First-principles data

We ran SOGGA on TaNbCr3Co (P2/c) (2 + 2 superlattice) and found that its magnetic moment is 0.1 μ_B/atom.

We ran MS1 on Fe2Pt2NiAuCu2 (P-4m2) (2 + 2 superlattice) and found that its magnetic moment is 1.0 μ_B/atom.

We ran WC on Pu2Ir3Rh3B4 (P6/mmm) (1 + 1 superlattice) (remark: doubtful: differences from other cells or methods may come from unequal k-meshes, smearings or other settings) and found that its magnetic moment is 0.9 μ_B/atom.

We ran MS-PBEl on Co3Al (Fm-3m) and found that its magnetic moment is 1.2 μ_B/atom.

When Li2TiCrSe4 (P2/m) is calculated with DFT (PBEsol), the magnetic moment is 0.5 μ_B/atom.

We ran DFT-LDA on CsCl-type NdHg and found that its magnetic moment is 2.0 μ_B/atom.

When FeCo4Pt (Amm2) is calculated with GAM, the magnetic moment is 1.7 μ_B/atom.

We ran PBEsol+SOC on Fe2Co4ZnSi (P4/mmm) (1/1 superlattice) and found that its magnetic moment is 1.2 μ_B/atom.

We ran HSE06 hybrid DFT on RuNiPt4 (Amm2) and found that its magnetic moment is 0.8 μ_B/atom.

We ran DFT-LDA on Cu3FeSe2S2 (P-42m) (2 + 2 superlattice) and found that its magnetic moment is 0.4 μ_B/atom.

When Hf4MnFeIr2 (P4/nmm) (2 + 2 superlattice) is calculated with DFT (PBEsol), the magnetic moment is 0.1 μ_B/atom.

We ran DFT-LDA on AgRuRh2Co2 (Pm) (2 + 2 superlattice) and found that its magnetic moment is 0.6 μ_B/atom.

When IrCo4Ni (C2) is calculated with DFT (PBEsol) (remark: doubtful), the magnetic moment is 1.2 μ_B/atom.

When Cu3Au-type CrPt3 is calculated with rSCAN, the magnetic moment is 0.8 μ_B/atom. When it is measured, the saturation moment per atom is 0.63 μB (spontaneous magnetization).

We ran BLYP on TiCrAu10 (Pmma) (2/2 superlattice) and found that its magnetic moment is 0.4 μ_B/atom.

We ran AM05 on Zn3Ir3Co2 (Pmmm) (1/1 superlattice) and found that its magnetic moment is 0.4 μ_B/atom.

When Cs2MoBr6 (P-3m1) is calculated with HSE06 hybrid DFT, the magnetic moment is 0.2 μ_B/atom.

We ran MVS on L12 CoPt3 and found that its magnetic moment is 0.9 μ_B/atom. Measurements on CoPt3 (Pm-3m) find a saturation moment per atom of 0.7 μB.

We ran HSE12 on MnCrB2 (P2/c) (2/2 superlattice) and found that its magnetic moment is 1.0 μ_B/atom.

When NbCu2 (Fd-3m) is calculated with DFT-LDA (remark: doubtful: a missing or small moment may come from starting with too little spin, or none), the magnetic moment is 0.0 μ_B/atom.

We ran r2SCAN meta-GGA on TiAu5 (Cmmm) and found that its magnetic moment is 0.2 μ_B/atom.

We ran r2SCAN meta-GGA on TiMoCN (P-3m1) and found that its magnetic moment is 0.2 μ_B/atom.

We ran r2SCAN meta-GGA on CaMnO2 (P4/mmm) (1 + 1 superlattice) (remark: not the ground state) and found that its magnetic moment is 1.2 μ_B/atom.

We ran r2SCAN meta-GGA on Y2Co4SiGe (Amm2) (1/1 superlattice) and found that its magnetic moment is 0.2 μ_B/atom.